compound & space group & case & functional & remark & result & expt. \\
\hline
RhVTa2 & P4/mmm & - & rVV10 & - & electronic DOS in a window of about ±0.2 eV centered on the Fermi energy 0.905 states/eV per atom; average Fermi velocity 3.255 10⁵ m/s & - \\
Ti3NiRh2 & P4/mmm & on the lattice of Ti3IrRh2 & LDA & - & electronic DOS in a window of about ±0.2 eV centered on the Fermi energy 1.388 states/eV per atom & - \\
CuZr2Ge & P4/mmm & - & PBEsol & - & electronic DOS in a window of about ±0.2 eV centered on the Fermi energy 0.734 states/eV per atom; average Fermi velocity 3.267 10⁵ m/s; GH 33.50 GPa; Hill Young's modulus EH 92.53 GPa; elastic tensor component C11 153.6 GPa; elastic tensor component C12 109.6 GPa & - \\
In2Au & I4/mcm & - & r2SCAN+SOC & - & electronic DOS in a window of about ±0.2 eV centered on the Fermi energy 0.343 states/eV per atom & - \\
AlCuRh2 & P4/mmm & - & r2SCAN+rVV10 & - & electronic DOS in a window of about ±0.2 eV centered on the Fermi energy 0.944 states/eV per atom; average Fermi velocity 2.896 10⁵ m/s; direction-averaged Drude plasma frequency 4.910 eV; intraband plasma energy for polarisation parallel to the basal plane 4.694 eV; intraband plasma energy for polarisation parallel to the c axis 5.314 eV; ⟨ρλ⟩ (orientational average) 8.013 10⁻¹⁶ Ω m² & - \\
hcp indium metal & P63/mmc & - & vdW-DF-C09 & - & electronic DOS in a window of about ±0.2 eV centered on the Fermi energy 0.473 states/eV per atom; direction-averaged Drude plasma frequency 9.752 eV; intraband plasma energy for polarisation parallel to the basal plane 9.384 eV; intraband plasma energy for polarisation parallel to the c axis 10.45 eV; ⟨ρλ⟩ (orientational average) 7.587 10⁻¹⁶ Ω m²; basal-plane ρλ 8.145 10⁻¹⁶ Ω m² & In (I4/mmm): plasma energy = 10.9 eV (unrestricted Drude plus two-Lorentz fit) \\
Nb2AlB6 & P6/mmm & in the MgNb2B6 lattice & PBEsol & - & electronic DOS in a window of about ±0.2 eV centered on the Fermi energy 0.253 states/eV per atom & - \\
NiPt7 & Fm-3m & - & optB88-vdW & - & electronic DOS in a window of about ±0.2 eV centered on the Fermi energy 1.732 states/eV per atom; spin polarization P close to the Fermi level -24.59 %; highest spin magnetic moment among all atomic sites 0.858 μ_B & - \\
Ga4AlN2As3 & R3m & on the lattice of Ga4AlN2P3 & HISS & - & electronic DOS in a window of about ±0.2 eV centered on the Fermi energy 0.038 states/eV per atom & - \\
Au3Mn2Mg & P4/mmm & - & r2SCAN & not the ground state & electronic DOS in a window of about ±0.2 eV centered on the Fermi energy 0.394 states/eV per atom; spin polarization P close to the Fermi level -29.72 %; highest spin magnetic moment among all atomic sites 4.295 μ_B & - \\
WC-type hafnium monosulfide & P-6m2 & (11-20)-plane biaxial strain: +2.4%, cell clamped out of plane & mBEEF & - & electronic DOS in a window of about ±0.2 eV centered on the Fermi energy 0.064 states/eV per atom; total energy per atom referenced to zero strain 21.30 meV atom⁻¹; mean in-plane normal stress in the tension-positive convention 8.325 GPa & - \\
tantalum trialuminide & P4/mmm & - & HSE06 & - & electronic DOS in a window of about ±0.2 eV centered on the Fermi energy 0.281 states/eV per atom; average Fermi velocity 8.876 10⁵ m/s & - \\
VRhSb & F-43m & at 7.5 GPa & r2SCAN & - & electronic DOS in a window of about ±0.2 eV centered on the Fermi energy 0.676 states/eV per atom; average Fermi velocity 2.002 10⁵ m/s; spin polarization P close to the Fermi level 99.96 %; highest spin magnetic moment among all atomic sites 1.217 μ_B & - \\
ScAu4 & I4/m & - & r2SCAN & - & electronic DOS in a window of about ±0.2 eV centered on the Fermi energy 0.266 states/eV per atom; direction-averaged Drude plasma frequency 4.768 eV; intraband plasma energy for polarisation parallel to the basal plane 4.786 eV; intraband plasma energy for polarisation parallel to the c axis 4.731 eV; ⟨ρλ⟩ (orientational average) 16.22 10⁻¹⁶ Ω m²; basal-plane ρλ 16.54 10⁻¹⁶ Ω m² & - \\
ZrTaC & P31m & in the TaNbC lattice & r2SCAN+SOC & - & electronic DOS in a window of about ±0.2 eV centered on the Fermi energy 0.575 states/eV per atom & - \\
AlPtSr2 & R3m & - & BEEF-vdW & - & electronic DOS in a window of about ±0.2 eV centered on the Fermi energy 0.851 states/eV per atom; average Fermi velocity 4.077 10⁵ m/s & - \\